DFT results

crystal  space group  case  theory  remark  result  experiment
tetragonal AgPt2Se4  I41/amd, No. 141  N dopant on a Se site, 1 in 16  GGA-PBEsol  -  unit-cell edge length a 7.456 Å; c lattice constant 10.56 Å; mean distance between the dopant and its 4 nearest neighbours 2.158 Å; ΔV_atom/V_atom -3.756 %  -
M-yttrium orthotantalate  C2/c, No. 15  -  OFR2  -  calculated E_g (direct) 4.328 eV  band gap 5.0 eV (transmittance)
rhombohedral Pd2Se3(0001) surface  R-3c, No. 167  8.2 Å film  PBEsol+DMFT  -  largest local d moment surviving at long times in the paramagnet 0.102 Bohr magnetons; instantaneous d-shell moment (maximum over sites) 0.943 Bohr magnetons; quasiparticle mass enhancement 1.081  -
orthorhombic ordered Hf0.5Ti0.5NbO4(100) surface  Cmm2, No. 35  10.1 Å film  HSE06 hybrid DFT  doubtful: the cells may differ in a second way, such as a distortion that only some of them made, so their differences needn't come from the stated change  total magnetic moment per atom 0.1 μB per atom  -
tetragonal MgCaGe  P4/nmm, No. 129  -  r2SCAN meta-GGA  -  unit-cell edge length a 4.402 Å; c lattice constant 7.304 Å  -
MgCd4Zn2Te7  Imm2  Al substituting for Zn (site 1 of 2), 1 in 4  DFT-LDA  doubtful: it includes the strain energy of another functional's geometry  substitution energy 0.9 eV  -
tetragonal Sn4Ir4Sr3  I-42m, No. 121  neutral missing Sn atom, 33-atom cell  r2SCAN+SOC  -  electronic DOS in a window of about ±0.4 eV centered on the Fermi energy 0.520 states/eV per atom  -
tetragonal Mg2GeSe4(101) surface  I-42m, No. 121  15.7 Å film  GGA-PBEsol  -  IP 6.2 eV  -